Simulation summary

cubic BN (+2% biaxial strain parallel to (001), zero out-of-plane strain) was studied in CHGNet 0.3.0 (machine-learned potential) (remark: without LO-TO splitting), where its top optical phonon equals 751 cm⁻¹. Measurements on unstrained BN (zinc blende (cubic), F-43m) find a highest zone-centre phonon of 1056 cm⁻¹ (Raman scattering).
Within MACE-MPA-0 (machine-learned potential), rhombohedral TiAlO₃ (R3c) (remark: without LO-TO splitting) is found to have a top optical phonon of 678 cm⁻¹.
Within PET-OMat-S (machine-learned potential), TiVO4 (Pc) (remark: without LO-TO splitting) is found to have a top optical phonon of 755 cm⁻¹.
Au2AlSn (P-6m2) was studied in PET-OMat-S (machine-learned potential) (remark: without LO-TO splitting), where its top optical phonon equals 182 cm⁻¹.
Within MACE-MPA-0 (machine-learned potential), tetragonal Ti₂CO₂ (I4̄m2) (external pressure of 8 GPa) (remark: without LO-TO splitting) is found to have a top optical phonon of 611 cm⁻¹.
zinc-blende Si₀.₅Ge₀.₅ (+1.5% biaxial strain parallel to (001), zero out-of-plane strain) was studied in GFN1-xTB (tight binding) (remark: without LO-TO splitting), where its top optical phonon equals 314 cm⁻¹. In the lab, Si0.5Ge0.5 (diamond-type random alloy, Fd-3m) shows a highest zone-centre phonon of 490 cm⁻¹ (film, 300 K, Raman scattering).
Within MACE-MPA-0 (machine-learned potential), tetragonal AuGaSeTe (P4/mmm) (remark: without LO-TO splitting) is found to have a top optical phonon of 135 cm⁻¹.
Within GGA-PBE, Ni2In3 (P-3m1) (-2% biaxial strain in the (0001) plane) (remark: without LO-TO splitting) is found to have a top optical phonon of 207 cm⁻¹.
hexagonal ScAlO₃ (P6₃/mmc) was studied in GGA-PBEsol (remark: without LO-TO splitting), where its top optical phonon equals 782 cm⁻¹.
Within r²SCAN, rhombohedral Sr₂CaGa₃Ge₃H₃ (R3) (remark: without LO-TO splitting) is found to have a top optical phonon of 1221 cm⁻¹.
trigonal CuAg₂AuSn₂ (P3̄m1) was studied in PET-OMat-S (machine-learned potential) (remark: without LO-TO splitting), where its top optical phonon equals 128 cm⁻¹.
Within Stillinger-Weber (force field), rhombohedral ordered ZnSe₀.₅Te₀.₅ (R3m) (remark: without LO-TO splitting) is found to have a top optical phonon of 314 cm⁻¹.